First-principles data

Calculations on AuSbTe2 (space group Cmmm) with DFT-PBEsol yield a near-Fermi-level density of states (DOS, window half-width ≈ 0.2 eV) of 0.472 states/eV per atom, a G_Hill of 23.62 GPa, a Hill-averaged Young's modulus of 64.08 GPa, a ν_VRH of 0.356, an isotropic aggregate VP of 3.406 km s⁻¹ and a speed of sound (shear waves, polycrystal) of 1.609 km s⁻¹.

Calculations on triclinic Au₅InS₄ (space group P-1, #2) (on the lattice of Au5BiS4) with DFT-PBEsol yield a mean NN distance of 2.355 Å and an average nearest-neighbor distance at the 6-coordinate In site of 2.780 Å.

With DFT (LDA), we obtain for orthorhombic zirconium triselenide (ZrSe₃) (space group Cmcm, #63) (at 3 GPa) a theoretical energy band gap of 0.00 eV. As measured, ZrSe3 (ZrSe3 type, P21/m) at ambient pressure has an optical gap of 1.25 eV.

With MACE-MPA-0 (machine-learned potential), we obtain for Ca2FeTaO6 (space group P4/mmm) (remark: without LO-TO splitting) a highest Γ-point phonon frequency of 723 cm⁻¹.

Calculations on InGaAlAs3 (space group I4mm) with r²SCAN-L yield a near-Fermi-level density of states (DOS, window half-width ≈ 0.2 eV) of 0.331 states/eV per atom.

Calculations on TlNiScF6 (space group P312) with CHGNet 0.3.0 (machine-learned potential) yield a stiffness matrix element C44 of 8.84 GPa, a ν_VRH of 0.359, an isotropic aggregate VP of 3.170 km s⁻¹, a speed of sound (shear waves, polycrystal) of 1.486 km s⁻¹ and a ΘD (elastic) of 191.1 K.

With LAK, we obtain for tetragonal Hf₂AuAl (space group I4/mmm, #139) a near-Fermi-level density of states (DOS, window half-width ≈ 0.2 eV) of 0.792 states/eV per atom and an average vF of 4.221 10⁵ m/s.

Calculations on monoclinic Re₂GaC (space group C2/m, #12) with PET-OMAD-S (machine-learned potential) yield a minimum optical phonon frequency ω_min at the Γ point (imaginary modes negative) of 48.11 cm⁻¹.

Calculations on cubic TiIrCoCu (space group F-43m, #216) with DFT-PBEsol yield a compression modulus of 223 GPa.

Calculations on cubic HfZrOsCo (space group F-43m, #216) with MACE-MPA-0 (machine-learned potential) yield a minimum optical phonon frequency ω_min at the Γ point (imaginary modes negative) of 130.8 cm⁻¹.

Calculations on triclinic AlS₂ (space group P-1, #2) with HSE06+D3 yield a compression modulus of 18 GPa.

With PET-OMat-S (machine-learned potential), we obtain for orthorhombic Pt₅Cu₂Al₇ (space group Cmmm, #65) (-1.6% biaxial strain in the (001) plane) a cell volume per atom of 14.3 Å³/atom.

Calculations on orthorhombic titanium monoselenide (TiSe) (space group Pnma, #62) (-1.6% uniaxial strain along [001]) with DFT-r2SCAN yield a cell volume per atom of 17.4 Å³/atom. When unstrained TiSe (Pnma) is measured, the volume is 17.56 Å³/atom (diffraction).

With DFT-HSE06, we obtain for orthorhombic Au₂Ag₆Bi (space group Immm, #71) (at 6 GPa) (remark: doubtful: the k-mesh, or the interpolation on it, may be too coarse) a near-Fermi-level density of states (DOS, window half-width ≈ 0.2 eV) of 0.201 states/eV per atom.

Calculations on FrCrF6 (space group R-3m) (spins ferromagnetic) with DFT-r2SCAN (remark: doubtful: the average over energy may be far from the value at the Fermi level itself, and can even change the other way) yield a near-Fermi-level density of states (DOS, window half-width ≈ 0.4 eV) of 0.519 states/eV per atom.

With DFT-PBEsol, we obtain for WFeRu6 (space group P4/mmm) (+2.25% shear strain between [001] and [110]) (remark: not the ground state) a net magnetization of 0.00 μ_B/atom.

Calculations on Na3Mn2BiO6 (space group C2/m) (at 15 GPa) with PBE0-1/3 yield a theoretical lowest direct band-gap energy E_dir of 3.862 eV and a largest atomic spin magnetic moment of 3.735 μB.

Calculations on tetragonal Zr₂MnZn (space group P4/mmm, #123) with DFT-PBEsol yield a cell volume per atom of 16.6 Å³/atom.

With DFT-HSE06, we obtain for monoclinic H₄MnO₂Cl₂ (space group C2/m, #12) (+3% uniaxial strain along [001]) (remark: not the ground state) a largest atomic spin magnetic moment of 4.597 μB.

With DFT-PBEsol, we obtain for orthorhombic WRu₃ (space group Imm2, #44) (-1.5% uniaxial strain along [001]) a near-Fermi-level density of states (DOS, window half-width ≈ 0.2 eV) of 0.793 states/eV per atom, an average vF of 4.885 10⁵ m/s, an E_strain of 4.742 meV per atom and a stress along the uniaxial loading direction (positive for tension) of -7.164 GPa.

Calculations on tetragonal Zr₂MnIr₂NiAl₂ (space group P-4m2, #115) with PET-OMat-S (machine-learned potential) yield a G_Hill of 65.47 GPa, a Hill-averaged Young's modulus of 174.4 GPa, a stiffness matrix element C11 of 267.4 GPa, a stiffness matrix element C12 of 115.3 GPa, a stiffness matrix element C13 of 135.8 GPa and a stiffness matrix element C33 of 246.9 GPa.

With PBEsol+D3(BJ), we obtain for NaCdF3 (space group Pm-3m) a formation energy of -2.20 eV/atom.

With r²SCAN+SOC, we obtain for tetragonal ordered InTe₀.₅S₀.₅ (space group P4/mmm, #123) a near-Fermi-level density of states (DOS, window half-width ≈ 0.2 eV) of 0.354 states/eV per atom and an average vF of 9.156 10⁵ m/s.

Calculations on rhombohedral PdCu (space group R-3m, #166) with DFT-HSE06 yield a theoretical energy band gap of 0.00 eV. In the lab, PdCu (Pm-3m) shows a band gap of 0 eV (metallic, no gap).

Calculations on Cr2MoCu12 (space group I4/m) with DFT-PBEsol yield a cell volume per atom of 12.0 Å³/atom.

With DFT-HSE06, we obtain for tetragonal Y₄BiSbS₄ (space group P4/mmm, #123) a theoretical energy band gap of 0.00 eV.

Calculations on hexagonal SrAgAs (space group P6₃/mmc, #194) with DFT-HSE06 yield a theoretical energy band gap of 0.33 eV.

Calculations on monoclinic Ag₂ScAlS₂Te₂ (space group C2, #5) (on the lattice of Ag2AlGaS2Te2) with GW (G₀W₀@HSE06) yield a theoretical lowest direct band-gap energy E_dir of 2.561 eV.

Calculations on tetragonal NbRuIr₂ (space group P4/mmm, #123) with HSE12 yield a near-Fermi-level density of states (DOS, window half-width ≈ 0.2 eV) of 0.325 states/eV per atom and an average vF of 8.711 10⁵ m/s.

Calculations on hexagonal BaPtS₃ (space group P6₃/mmc, #194) with PET-OMat-S (machine-learned potential) yield a formation energy of -0.98 eV/atom.

With PET-OMAD-S (machine-learned potential), we obtain for WAs2 (space group C2/m) (+1.6% biaxial strain in the (001) plane) an E_strain of 5.915 meV per atom and an avg. in-plane stress (+ = tension) of 3.437 GPa.

Calculations on tetragonal CaLaFe₄Pb₄ (space group P4/mmm, #123) with PBEsol+DMFT yield a largest paramagnetic-state d-shell local moment at long times of 2.463 μB and a highest instantaneous on-site magnetic moment of the d electrons of 2.679 μB.